Simulation summary

DFT (LDA) predicts that Ga3AsSb2 (P3m1) (under 6 GPa) has a volume per atom of 23.9 Å³/atom.
Measurements on CaZnSn (P63mc) at ambient pressure find a volume of 23.86 Å³/atom (diffraction). MS2 gives CaZnSn (P63mc) (under 1.5 GPa) a volume per atom of 22.7 Å³/atom.
HSE06+D3(BJ) predicts that TiPtS2Se2 (P-3m1) (at 6 GPa) has a volume per atom of 17.2 Å³/atom.
DFT (LDA) predicts that CuY3N (Pm-3m) has a volume per atom of 20.0 Å³/atom.